DFT results

Within r2SCAN meta-GGA, B2 TiRu (space group Pm-3m, No. 221) (+3.6% biaxial strain parallel to (111)) is found to have a density of states within about 0.2 eV of the Fermi level of 0.241 states/eV per atom, a mean Fermi velocity of 6.424 10⁵ m/s, an energy relative to the unstrained cell of 39.55 meV/atom and a mean in-plane stress, positive in tension of 11.83 GPa. MnTiO3-I was studied in SevenNet-l3i5 (machine-learned potential), where its volume equals 11.3 Å³/atom. In experiments on it, the volume is 10.89 Å³/atom (diffraction). Within GGA-PBEsol, orthorhombic Ag2CuSn (space group Pmm2, No. 25) (-0.8% biaxial strain parallel to (001)) is found to have a density of states within about 0.2 eV of the Fermi level of 0.276 states/eV per atom and a mean in-plane stress, positive in tension of -0.843 GPa. rhombohedral GeSb2Se2Te2 (space group R3m, No. 160) was studied in rev-vdW-DF2, where its energy of formation equals -0.17 eV/atom.